Calculated properties

LDA run on Mo₇WN₈ (P6̄m2) finished: density of states within about 0.4 eV of the Fermi level = 0.396 states/eV per atom
LDA run on Nb2W2Mo (I4/mmm), neutral Mo-on-Nb antisite, 25-atom cell finished: density of states within about 0.4 eV of the Fermi level = 0.495 states/eV per atom
PBE run on HfNF (P-1), (001) surface, 5.3 Å film finished: ionization potential = 5.09 eV
PBEsol run on SnPb₂S₃ (P3̄m1) finished: calculated gap between filled and empty levels = 0.000 eV
MACE-MPA-0 (machine-learned potential) run on Cu₂CoTi (Pmmm) finished: volume = 12.8 Å³/atom
optB88-vdW run on InBiSe₃ (C2/m), freestanding sheet, layer count 2 finished: electron affinity = 5.40 eV
PBE run on Ta8C5 (R-3m) finished: density of states within about 0.4 eV of the Fermi level = 0.418 states/eV per atom
LDA run on indium monotelluride (InTe) (R3m), freestanding sheet, layer count 2 (remark: doubtful) finished: electron effective mass = 0.11 m_e
SevenNet-0 (machine-learned potential) run on CuSrBaO₃ (Imm2) finished: shear modulus (Hill average) = 42.65 GPa, Young's modulus (Hill average) = 110.0 GPa
PBEsol run on argutite (germanium dioxide) finished: calculated band gap = 1.57 eV [expt.: optical gap 5.35 eV (rutile, direct-allowed transition)]
LAK run on BiSbSeTe₂ (Cm), (010)-oriented surface, d_slab = 8.5 Å (remark: doubtful: it includes the strain energy of another functional's geometry) finished: surface energy = 0.22 J/m2
PBEsol run on TiP (P63/mmc), (11-20) surface, 6.9 Å film finished: mean distance to the nearest neighbour = 2.367 Å, distance between the film's outermost nuclei = 5.656 Å, shortest distance between two atoms = 2.319 Å
PBE+D3(BJ) run on SnTiS₄ (P3̄m1), neutral H interstitial (Hᵢ), (0001) biaxial strain ε = -1.2%, 24-atom cell, relative to the pure elements finished: formation energy = 0.09 eV
PET-OMAD-S (machine-learned potential) run on B1 cesium chloride finished: formation energy = -2.01 eV/atom [expt.: CsCl (Pm-3m): formation enthalpy -447 kJ/mol (298 K)]
HSE06 run on WMoSe4, sheet finished: electron affinity = 3.54 eV
PBE run on Ag₃Ga₃Ta₂ (P4̄m2) finished: volume = 17.1 Å³/atom
HSE06 run on Ge2SSe (Pmc21), sheet, 1 layer finished: calculated band gap = 2.02 eV [expt.: bulk Ge2SSe (alloy, Pnma): band gap 1.28 eV (optical absorption)]
r2SCAN run on graphite (carbon) (P6₃/mmc), freestanding sheet, layer count 2 (remark: doubtful) finished: work function = 4.31 eV [expt.: C (bilayer graphene on H-terminated SiC, P63/mmc): work function 4.92 eV (few layers, 2 layers, frequency-modulated Kelvin probe force microscopy)]
PBEsol run on CuCoTi₂Sb₂ (R3m), (112̄0)-oriented surface, d_slab = 8.4 Å finished: density of states within about 0.2 eV of the Fermi level = 0.656 states/eV per atom
PET-OMat-S (machine-learned potential) run on CrB-type nickel monoboride, (001)-oriented surface, d_slab = 6.0 Å finished: surface energy = 2.41 J/m2
r2SCAN run on 3R-niobium disulfide, Sb on the Nb site (SbNb), Sb doping level: 14.3% finished: density of states within about 0.4 eV of the Fermi level = 0.372 states/eV per atom
PET-OMAD-S (machine-learned potential) run on Mg₄TeS₃ (Pm3̄m) finished: formation energy = -1.22 eV/atom
LDA run on Cu₂NiCo₃ (C2/m), (100)-oriented surface, d_slab = 4.1 Å finished: work function = 5.16 eV
r2SCAN run on Ti₂Hf₃Ta₃Si₈ (Pmm2) (remark: doubtful: it includes the strain energy of another functional's geometry) finished: formation energy = -0.37 eV/atom
PBE run on alpha-Sn (Fd-3m), (110) surface, 9.4 Å film, hydrogen-capped finished: surface energy relative to the bulk and H2 molecules = 0.473 J/m²
PBE run on B2 ruthenium monosilicide finished: volume = 12.6 Å³/atom
PBEsol run on Zn4SeS3 (P-43m), neutral Se-on-S antisite, 32-atom cell, from the pure elements finished: formation energy = 0.35 eV
PBEsol run on bcc Fe (Im-3m), (001) surface, 10.1 Å film finished: density of states within about 0.2 eV of the Fermi level = 1.127 states/eV per atom, spin polarisation near the Fermi level = -14.23 %, largest spin moment on one atom = 2.913 μB
PBE0@PBE run on zirconia (ZrO₂) (P4₂/nmc), (100)-oriented surface, d_slab = 3.6 Å finished: calculated band gap = 6.16 eV [expt.: bulk ZrO2 (tetragonal, P42/nmc): band gap 5.8 eV]
LDA run on MgSn2GeO4 (Pm) (remark: doubtful: it includes the strain energy of another functional's geometry) finished: formation energy = -1.77 eV/atom
LDA run on IrMo (P6̄m2), (112̄0)-oriented surface, d_slab = 5.5 Å finished: density of states within about 0.2 eV of the Fermi level = 1.100 states/eV per atom
MACE-MPA-0 (machine-learned potential) run on In₄Se₃S (P3m1), Hg on the In site (HgIn) (site 3 of 4), 1 in every 16 substituted (remark: doubtful: it includes the strain energy of another functional's geometry) finished: substitution energy = 1.16 eV